Calculated properties

PBE run on sulvanite (Cu3VS4) finished: formation enthalpy = -0.6 eV atom⁻¹
CAM-B3LYP run on chalcopyrite-type zinc germanium phosphide, structure relaxed at the r²SCAN level finished: calculated direct band gap = 4.68 eV; vs experimental value: smallest direct gap 2.34 eV (chalcopyrite, 298 K, at Gamma)
MS2 run on β-pyrochlore KOs2O6 finished: longitudinal wave velocity vl = 6.18 km s⁻¹, speed of sound (shear) = 3.58 km s⁻¹, θ_Debye = 486 K; vs experimental value: Debye temperature 280 K (β-pyrochlore)
r²SCAN+rVV10, corrected for spin-orbit coupling run on galenobismutite (PbBi2S4) finished: calculated direct band gap = 0.92 eV
revPBE run on Ba6BiB3S12 (P2_1/c) (remark: it relaxed far from the starting structure) finished: lattice parameter a = 13.275 Å, length of lattice vector b = 21.513 Å, length of lattice vector c = 8.743 Å, angle between the a and c axes = 102.55 °
revPBE+D3 run on FeSb2O4 (P4_2/mbc) (remark: D3 may have made this false; the highest of several in any direction) finished: LO phonon frequency at Γ = 672 1/cm
HSE06+D3 run on hexavanadium tridecaoxide (V6O13) (C2/m) finished: atomic volume = 11 Å³ per atom; vs experimental value: volume 11.49 Å³/atom (diffraction)
optB86b-vdW run on Ca2CuO3 (Immm) finished: Cu spin moment = 0.24 Bohr magnetons; vs experimental value: ordered moment 0.09 μB (quasi one-dimensional corner-sharing Cu-O chain structure, single crystal, for Cu, zero-field muon spin relaxation)
LAK run on FeB-type lanthanum monosilicide (Pnma) finished: atomic volume = 27 Å³ per atom; vs experimental value: volume 25.16 Å³/atom (diffraction)
HSE06 run on lutetium monosilicide (LuSi) (Cmcm) finished: lattice parameter a = 4.169 Å, length of lattice vector b = 10.243 Å, length of lattice vector c = 3.767 Å; vs experimental value: a = 4.15, c = 3.75 Å (on the paper's own axes)
r²SCAN0 run on scheelite-type strontium molybdate (I4_1/a) (remark: the highest of several in any direction) finished: LO phonon frequency at Γ = 960 1/cm
PBE0 run on chromium hexacarbonyl (CrC6O6) (Pnma) finished: atomic volume = 19 Å³ per atom; vs experimental value: volume 14.88 Å³/atom (11 K, diffraction)
r²SCAN run on barium manganese fluoride (BaMnF4) (Cmc2_1) finished: formation enthalpy = -3.5 eV atom⁻¹
r²SCAN run on iridium diselenide (IrSe2) (Pnma) finished: atomic volume = 20 Å³ per atom; vs experimental value: volume 19.35 Å³/atom (diffraction)
r²SCAN0 run on rock-salt gadolinium arsenide finished: formation enthalpy = -1.8 eV atom⁻¹; vs experimental value: formation enthalpy -74.4 kcal/mol, or -1.61 eV/atom (NaCl structure)
LC-ωPBE run on orthorhombic LaInO3 (Pnma), on the r2SCAN structure finished: calculated band gap = 9.7 eV
CAM-B3LYP run on cadmium thiogallate (CdGa2S4), structure relaxed at the r²SCAN level finished: calculated direct band gap = 5.97 eV; vs experimental value: smallest direct gap 3.25 eV (thiogallate, 300 K, forbidden transition, optical)
HSE06 run on monoclinic TaNi3 finished: atomic volume = 12 Å³ per atom; vs experimental value: TaNi3 (Pmmn): volume 12.22 Å³/atom (diffraction)
optB88-vdW run on CeOs4P12 (Im-3) finished: Ce spin moment = 0.00 Bohr magnetons
vdW-DF-cx run on KBOC (K3B6O10Cl) (R3m) finished: lattice parameter a = 10.113 Å, length of lattice vector c = 8.836 Å; vs experimental value: a = 10.075, c = 8.864 Å (296 K, diffraction)
PBE+D3 run on Ir3Ge7-type molybdenum antimonide finished: total magnetic moment per atom = 0.0 μB per atom
BLYP run on yttrium tritelluride (YTe3) (Cmcm) (remark: it relaxed far from the starting structure) finished: lattice parameter a = 4.444 Å, length of lattice vector b = 39.101 Å, length of lattice vector c = 4.439 Å
PBEsol run on LaRh (Cmcm) finished: lattice parameter a = 3.929 Å, length of lattice vector b = 11.211 Å, length of lattice vector c = 4.107 Å
PBEsol run on BaYb2CuO5 (Pnma) finished: total magnetic moment per atom = 0.1 μB per atom